Calculated properties

Calculations on NbNaO$_3$ in R3m, rhombohedral with r2SCAN meta-GGA yield a volume of 12.4 A^3/atom. In the lab, NbNaO3 (Pbcm) shows a volume of 11.92 Å³/atom (diffraction). With DFT (PBE), we obtain for PbVN2 in R-3m a mean Fermi velocity ⟨v$_F$⟩ of 4.696 10⁵ m/s. With DFT-LDA, we obtain for La2ScLuO6 in P3m1 a computed minimum direct band gap of 3.592 eV. With DFT-LDA, we obtain for PFeNi$_2$O$_6$ in R3, rhombohedral (remark: doubtful: it includes the strain energy of another functional's geometry) a ΔH$_f$ of -1.54 eV/atom. Calculations on WTaV$_2$C$_4$ in C2/m, monoclinic with LDA (VWN) yield a density of states within about 0.2 eV of the Fermi energy of 0.442 states/eV per atom. Calculations on Fe$_2$CsSiAs in I4mm, tetragonal (ferromagnetic configuration) with optB88-vdW yield a total magnetic moment per atom of 0.48 Bohr magnetons per atom. With DFT (PBEsol), we obtain for Laves phase Bi$_2$K ((001) plane strained biaxially by +3.6%) (remark: doubtful: the k-mesh, or the interpolation on it, may be too coarse) an E(ε) − E(0) of 5.203 meV per atom and a half-trace of the in-plane stress tensor (compression negative) of 1.056 GPa. Calculations on InGa2As3 in I-4m2 (+1.6% biaxial strain in the (001) plane) with RPBE yield an E(ε) − E(0) of 3.470 meV per atom and a half-trace of the in-plane stress tensor (compression negative) of 1.271 GPa. Calculations on LiCuB2C2 in P-3m1 with DFT (PBE) yield a ΔH$_f$ of -0.08 eV/atom. With r2SCAN meta-GGA, we obtain for Zr$_2$GeSiO$_8$ in I$\bar{4}$, tetragonal a computed VBM–CBM gap of 4.73 eV. With DFT (PBEsol), we obtain for Zn$_2$STe in R3m, rhombohedral (+1.6% (0001) biaxial strain, out-of-plane dimension fixed) (remark: doubtful: the gap is so narrow that the bands may be inverted) an electron effective mass m* of 0.10 m₀. Calculations on PbSnSi$_6$ in P$\bar{4}$2m, tetragonal with rev-vdW-DF2 yield a volume of 24.5 A^3/atom.